Computed values

ScZr4N (C2/c); r2SCAN; average volume per atom: 20 Å³/atom
HoTi2Ga4 (I4/mmm); r2SCAN; rigidity modulus: 64 GPa; Young modulus: 158 GPa
Mg2CdTe3 (Cc); DD-r²SCANH with spin-orbit coupling; computed VBM–CBM gap: 3.0 eV
NiAsO3 (P1); r²SCAN+U; volumetric mass density: 5.02 g/cm³; energy relative to the most stable decomposition products: 55 meV/atom
Ba11Cd8Bi14 (C2/m), gap: HSE06, wavelength: 365, period: 100, width: 30, height: 150; Meep, on PBEsol; 365 nm extinction ratio as a wire-grid polarizer: 29.0 dB; wire-grid polarizer transmittance at 365 nm: 67 %
Hf2Ga (I4/mcm); r2SCAN; rigidity modulus: 73 GPa; Young modulus: 183 GPa
Sc4C2As (Cmcm), wavelength: 633, thickness: 10; PBEsol; CIELAB b*: 1; chroma: 1; solar absorptance of a flat surface: 57 %; luminous transmittance in daylight (10 nm film): 31 %; width of the energy window where the principal components of Re ε differ in sign: 0.00 eV; absolute reflectance anisotropy between polarizations at 633 nm: 4 points
CdAlSbSe (R3m); strained cells' stresses (r²SCAN+rVV10); longitudinal elastic constant cl (input to AMSET): 86 GPa
MgCd2ZnSe4 (I-4); HSE06; computed smallest valence-to-conduction band separation at the same k-point: 2.23 eV
Cu2HgGeTeS3 (Cm); r2SCAN; κ_lat along the a axis at 300 K from the phonon Boltzmann equation in r2SCAN: 1.45 W/m·K; BTE-calculated b-direction phonon thermal conductivity κph at 300 K in r2SCAN: 1.43 W/m·K; c-axis lattice thermal conductivity at 300 K from the Boltzmann transport equation with r2SCAN: 1.24 W/m·K; Λ50 at 300 K (phonon BTE, r2SCAN): 52.6 nm; mean κ_lat at 300 K with no phonon–isotope scattering (r2SCAN phonon BTE): 1.33 W/m·K; fractional four-phonon contribution to the inverse lifetime of heat-carrying phonons at 300 K from Boltzmann transport theory at the r2SCAN level: 25.2 %
LaGeSb (Cmcm); r2SCAN; width of the energy window where the principal components of Re ε differ in sign: 0.70 eV; chroma: 2; L*: 74; a* value: 2; CIELAB b*: 1; lowest plasma energy Ep over electric-field directions: 1.49 eV
InAlSb2 (R3m); G0W0@r²SCAN (with r²SCAN's spin-orbit coupling added); computed lowest direct G₀W₀ quasiparticle gap including SOC: 0.97 eV; computed G0W0+SOC direct–fundamental gap difference: 0.00 eV
double perovskite LiLa2TaO6; HSE06; computed VBM–CBM gap: 5.6 eV
BaNi2P2 (I4/mmm); r2SCAN; superconducting gap variation across the Fermi surface (r2SCAN, SOC-corrected where applicable): 50 %; intrinsic London penetration depth from r²SCAN, with any correction for spin-orbit coupling: 51 nm; ξ0 (clean limit, r2SCAN + any SOC correction): 124 nm; λ × mean-squared phonon energy: 283 meV²; ω_log (r2SCAN, with any SOC correction): 15.3 meV
Ti6N(0001) surface (P-31m); r2SCAN; workfunction: 4.6 eV
La2SiO5 (lanthanum monosilicate) (P2_1/c); r²SCAN0; formation enthalpy: -3.7 eV/atom
LaZnPO (P4/nmm), (101) surface; r²SCAN+rVV10; E_surf: 1.1 J/m²
KZn4Sb3O12 (R3), temperature: 300, mass of: K, mass: 156.0; Boltzmann equation in r²SCAN, with K's mass set to 156; off-diagonal share of the phonon thermal conductivity at 300 K from r2SCAN Boltzmann transport with one atomic species assigned a different mass: 7.84 %; Γ_4ph/Γ_total of heat-carrying phonons at 300 K (r2SCAN, BTE, mass of one element changed): 7.9 %; Λ50 at 300 K (phonon BTE, r2SCAN, mass of one element changed): 44.1 nm; lattice thermal conductivity along the a axis at 300 K from the Boltzmann transport equation in r2SCAN with the atomic mass of one element changed: 3.20 W/m·K; b-direction κph at 300 K from the Peierls–Boltzmann equation at the r²SCAN level, with one element assigned a different atomic mass: 3.20 W/m·K; κph ∥ c (300 K, phonon BTE, DFT-r2SCAN, modified mass for one element): 3.46 W/m·K
YZr (Pbcm); PBEsol; rigidity modulus: 20 GPa; Young modulus: 54 GPa
FeCoNi3 (Cmcm); r2SCAN; largest site-resolved magnetic moment: 3.07 μB; spontaneous magnetization: 1.49 T; absolute DOS spin polarization at EF: 56 %; energy of the lowest non-ferromagnetic order relative to the ferromagnetic state: 38 meV per magnetic atom
Zr3Al3C (Fd-3m); PBEsol; ρ(300 K) for 8 nm × 8 nm wire: 171.6 μΩ-cm
WRh6Sn (P4/mmm); the Boltzmann equation for a metal (r²SCAN, scaled by Ziman's formula, with PBEsol's spin-orbit correction); phonon contribution to the resistivity at 77 K from Ziman's formula with the r2SCAN functional and any spin-orbit coupling (SOC) correction: 2.82 μΩ-cm
SrCuSeF (P4/nmm); HSE06; computed VBM–CBM gap: 2.5 eV [measured: SrCuSeF (P4/nmm): optical gap 2.8 eV (at an unstated temperature, by optical transmission, on a film)]
SrCa2Ti2O7 (Cmc21); HSE06; frequency of the highest optical mode at Γ calculated with the HSE06 hybrid functional, neglecting LO–TO splitting: 835 1/cm; HSE06 integrated intensity of the strongest infrared band: 4701 km/mol per formula unit; summed intensity of all IR-active modes per unit volume with the HSE06 hybrid functional: 126.75 km/mol per Å³; strongest IR line intensity normalized to the sum of all IR intensities, calculated with HSE06: 25 %; HSE06 frequency of the most intense IR mode: 170 1/cm
Na2AlF5 (Cmcm); HSE06; frequency of the highest optical mode at Γ calculated with the HSE06 hybrid functional, neglecting LO–TO splitting: 718 1/cm; HSE06 integrated intensity of the strongest infrared band: 472 km/mol per formula unit; summed intensity of all IR-active modes per unit volume with the HSE06 hybrid functional: 17.10 km/mol per Å³; strongest IR line intensity normalized to the sum of all IR intensities, calculated with HSE06: 25 %
Ag2CdSiS4 (I-4), temperature: 300; r2SCAN; c-axis lattice thermal conductivity at 300 K from the Boltzmann transport equation with r2SCAN: 0.43 W/m·K
AgGaSnSe4 (I-4); derived from AMSET without the carriers' screening of phonons (r²SCAN's bands fitted to HSE06's, with spin-orbit coupling), and from the phonons' Boltzmann equation (r²SCAN+rVV10); figure of merit zT at 900 K and optimal electron doping, with κl scaled from its 300 K value: 0.62
Sc5GeS5 (C2/m); r2SCAN; volumetric mass density: 3.48 g/cm³; energy relative to the most stable decomposition products: 5 meV/atom; cohesive energy per atom: 5.49 eV/atom; total DOS at the Fermi energy: 0.21 per eV per atom
Co2ZrAl (Fm-3m); r²SCAN, from the optical spectrum; Drude plasma frequency: 3.92 eV
2H-moly disulfide (P6_3/mmc); r²SCAN+rVV10; rigidity modulus: 40 GPa; Young modulus: 97 GPa [measured: Young's modulus 200 GPa (bulk, approximate)]
MnCr(PO4)2 (P2_1/m); r²SCAN+U; average volume per atom: 11 Å³/atom
Sc5NbN4 (C2/m); r2SCAN; bulk modulus K: 154 GPa